Computed values

Experiment gives ZnK2Se2 (Ibam) a band gap of 3.4 eV (powder, diffuse reflectance). When ZnK2Se2 (space group Ibam, #72) is calculated with G0W0 with spin-orbit coupling, the calculated band-gap energy is 3.9 eV.